| Crystal | Symmetry | Case | Theory | Remark | Result | lab value |
|---|---|---|---|---|---|---|
| Nb3V3O8 | Cm | - | r2SCAN+U | - | maximum local magnetic moment 2.06 Bohr magnetons; J<sub>s</sub> 0.00 T; energy of the lowest non-ferromagnetic order relative to the ferromagnetic state -178 meV per magnetic atom | - |
| baddeleyite-type NbON | P21/c | (011) surface | r2SCAN+rVV10 | - | specific surface energy 1.92 J/m^2 | - |
| KCuCdTe2 | Pnma | temperature: 300 | Boltzmann equation in r2SCAN | - | mean fractional phonon linewidth ⟨Γ/ω⟩ at T = 300 K from r²SCAN 11.8 % | - |
| SnGeTe2 | R3m | - | Boltzmann equation in r2SCAN | - | anisotropy factor κ<sub>lat</sub>(max)/κ<sub>lat</sub>(min) at T = 300 K from the BTE with the r2SCAN meta-GGA 1.75; lattice thermal conductivity along the least conductive direction at 300 K (BTE, r2SCAN) 0.86 W/(m K); mean ratio of phonon line width to phonon frequency at 300 K (DFT-BTE, r2SCAN) 2.81 %; orientation-averaged phonon thermal conductivity at 300 K from r²SCAN Boltzmann transport calculations 1.29 W/(m K) | - |
| B2CPt2Sm | I4/mmm, No. 139 | - | DFT-r2SCAN | - | ρ 12.18 g/cm³; energy above the lowest-energy combination of other phases 26 meV/atom; electronic density of states at the Fermi level N(E<sub>F</sub>) 0.36 per eV per atom | - |
| SnIF | P2<sub>1</sub> | - | DFT-r2SCAN | - | ρ 5.02 g/cm³; energy above the lowest-energy combination of other phases 25 meV/atom; cohesive energy per atom 3.25 eV per atom | - |
| MgBe<sub>2</sub>O<sub>3</sub> | Cmc2<sub>1</sub> | - | DFT-HSE06 | - | magnetic moment 0.00 Bohr magnetons per atom | - |
| CaIrSi | Pnma | - | DFT-r2SCAN | - | incompressibility 125 GPa | - |
| ScInGa<sub>2</sub>S<sub>6</sub> | P3<sub>1</sub> | - | DFT-r2SCAN | - | α<sub>V</sub>/3 at 300 K (r2SCAN, full QHA) 9.4 ×10⁻⁶ K⁻¹; fraction of the positive contribution to thermal expansion canceled by modes with negative Grüneisen parameters at 300 K (r2SCAN) 2 % | - |
| MoZnAs<sub>2</sub> | R3m | - | DFT-HSE06 | - | magnetic moment 0.00 Bohr magnetons per atom | - |
| Mg<sub>2</sub>NiZn | Fm-3m | - | DFT-r2SCAN | - | volume per atom 15.2 Å^3/atom | - |
| Zn3V2O8 | R-3m | - | DFT-r2SCAN | - | calculated minimum direct band gap 3.13 eV | Zn3V2O8 (Cmce): band gap 2.96 eV (powder, UV-vis absorption edge with integrating sphere) |
| ordered Mg<sub>0.5</sub>Zn<sub>2.5</sub>As<sub>2</sub> | I4<sub>1</sub>cd | temperature: 300 | Boltzmann equation in r2SCAN+rVV10 | - | mode-averaged phonon linewidth normalized by frequency at 300 K in r2SCAN with van der Waals corrections 10.7 % | - |
| Li2ScAg11B4 | P-3m1 | - | DFT-r2SCAN | - | enthalpy of formation -0.17 eV per atom | - |
| Y<sub>2</sub>NiBeSi<sub>2</sub> | Pmm2 | spin-orbit: if heavy | anisotropic Eliashberg theory in r2SCAN | - | anisotropic Eliashberg T<sub>c</sub> (r2SCAN, with any spin-orbit correction) 0.1 K | - |
| Th(CN<sub>2</sub>)<sub>2</sub> | Fddd | temperature: 300 | DFT-HSE06 | - | HSE06 κ<sub>ph</sub>(300 K) along the crystallographic c axis from the Peierls–Boltzmann equation 8.42 W/(m K) | - |
| La<sub>4</sub>AuIn | P4/mmm | - | DFT-PBEsol | - | magnetic moment 0.00 Bohr magnetons per atom | - |
| ordered Hg<sub>0.5</sub>Zn<sub>0.5</sub>Te | I-42d | temperature: 300 | Boltzmann equation in PET-MAD, on a structure that the potential relaxed and DFT didn't | - | orientationally averaged κ<sub>ph</sub> at T = 300 K from the BTE with MLIP force constants 1.62 W/(m K); BTE-calculated κ<sub>latt</sub> in the direction of easiest heat flow at 300 K (ML interatomic potential) 1.62 W/(m K); lattice contribution to the thermal conductivity at 300 K, minimized over direction (Boltzmann equation, ML interatomic potential) 1.61 W/(m K); ratio of maximum to minimum directional lattice thermal conductivity at 300 K from the Boltzmann transport equation with a machine learning interatomic potential 1.01; Tr(κ<sub>L</sub>)/3 of the isotope-pure crystal at 300 K from the phonon Boltzmann equation with an ML interatomic potential 1.63 W/(m K); MLIP-predicted mean relative line width of the phonon modes at 300 K from the Peierls-Boltzmann equation 2.78 % | - |
| Re<sub>3</sub>C | R-3c | - | DFT-r2SCAN | - | magnetic moment 0.00 Bohr magnetons per atom | - |
| Ce2AuP2O | P-1 | - | DFT-r2SCAN | without scattering by spins | r2SCAN phonon thermal conductivity in the a direction at 300 K from Boltzmann transport theory 4.34 W/(m K); lattice contribution to the thermal conductivity along b at 300 K (Boltzmann transport, r2SCAN meta-GGA) 2.57 W/(m K); phonon thermal conductivity along the c axis at 300 K from r2SCAN Boltzmann transport calculations 2.05 W/(m K); mean κ<sub>lat</sub> at 300 K with no phonon–isotope scattering (r2SCAN phonon BTE) 2.89 W/(m K); r2SCAN Boltzmann-transport lattice thermal conductivity κ<sub>l</sub> along the best-conducting direction at 300 K 4.36 W/(m K) | - |
| Cr<sub>2</sub>BeSiB<sub>2</sub> | Amm2 | - | DFT-r2SCAN | - | ω<sub>log</sub> 42.1 meV; electron–phonon coupling constant times mean square phonon energy in r2SCAN 410 meV² | - |
| NaHf<sub>6</sub>O<sub>2</sub>(CN<sub>2</sub>)<sub>3</sub>F<sub>15</sub> | P-6m2 | - | DFT-r2SCAN | - | magnetic moment 0.00 Bohr magnetons per atom | - |
| ordered W<sub>0.5</sub>Mo<sub>0.5</sub>Se<sub>2</sub> | Pmma | - | rev-vdW-DF2 | - | enthalpy of formation -0.62 eV per atom | - |
| ilmenite-type ZnGeO3 | R-3 | temperature: 300, grain: 20 | DFT-r2SCAN | - | phonon thermal conductivity along the c axis at 300 K from r2SCAN Boltzmann transport calculations 7.62 W/(m K) | - |
| Tl<sub>2</sub>ReTcS<sub>4</sub> | P1 | - | r2SCAN+rVV10 | - | incompressibility 32 GPa | - |
| MgB4 | P6/mmm | - | r2SCAN+rVV10 | - | magnetic moment 0.00 Bohr magnetons per atom | - |
| Nb<sub>2</sub>BN | Cmcm | spin-orbit: if heavy | r2SCAN with the coupling to phonons | - | r2SCAN electronic specific heat coefficient γ, including any spin-orbit correction 4.22 mJ/(mol K²) | - |
| CsBiUO6 | Imma | (100) surface | DFT-r2SCAN | may be polar | specific surface energy 0.52 J/m^2 | - |
| ordered Mg<sub>0.25</sub>Zn<sub>0.75</sub>O | P-43m | temperature: 300, grain: 20 | DFT-r2SCAN | - | r2SCAN Boltzmann-transport lattice thermal conductivity κ<sub>l</sub> along the best-conducting direction at 300 K 34.48 W/(m K); mean κ<sub>lat</sub> at 300 K with no phonon–isotope scattering (r2SCAN phonon BTE) 37.33 W/(m K); Γ<sub>4ph</sub>/Γ<sub>total</sub> of heat-carrying phonons at 300 K (r2SCAN, BTE) 8.9 %; thermal-conductivity-weighted median phonon mean free path at 300 K from r2SCAN BTE calculations 153.0 nm; r2SCAN phonon thermal conductivity in the a direction at 300 K from Boltzmann transport theory 34.48 W/(m K); lattice contribution to the thermal conductivity along b at 300 K (Boltzmann transport, r2SCAN meta-GGA) 34.48 W/(m K) | - |
| Ca4MgIr | F-43m | - | r2SCAN, for the best-conducting or the mean polarisation | - | lowest plasmon energy (best-conducting or mean polarization) 9.87 eV | - |
| LiBa<sub>3</sub>Nb<sub>2</sub>O<sub>5</sub>(BO<sub>3</sub>)<sub>2</sub>F | Amm2 | - | DFT-PBEsol | - | ρ 5.08 g/cm³; energy above the lowest-energy combination of other phases 43 meV/atom | - |
| β-MoSi2 | P6222 | temperature: 300 | Boltzmann equation in PET-MAD, on a structure that the potential relaxed and DFT didn't | - | orientationally averaged κ<sub>ph</sub> at T = 300 K from the BTE with MLIP force constants 13.52 W/(m K); BTE-calculated κ<sub>latt</sub> in the direction of easiest heat flow at 300 K (ML interatomic potential) 17.34 W/(m K); lattice contribution to the thermal conductivity at 300 K, minimized over direction (Boltzmann equation, ML interatomic potential) 11.60 W/(m K); ratio of maximum to minimum directional lattice thermal conductivity at 300 K from the Boltzmann transport equation with a machine learning interatomic potential 1.49; Tr(κ<sub>L</sub>)/3 of the isotope-pure crystal at 300 K from the phonon Boltzmann equation with an ML interatomic potential 14.49 W/(m K); MLIP-predicted mean relative line width of the phonon modes at 300 K from the Peierls-Boltzmann equation 0.62 % | MoSi2 (C11b, I4/mmm): thermal conductivity 59.03 W/(m K) |